Computed values

cubic AlLaO₃ in Pm3̄m, No. 221 by DSH (remark: doubtful: the result may have an error that comes from the set-up or the analysis) -> optical absorption threshold at 10 per micron 6.904 eV, 193 nm refractive index 2.415, absorption index k at 193 nm 0.002 [observed: AlLaO3 (R-3c): refractive index = 2 (at 1240 nm, spectroscopic ellipsometry)]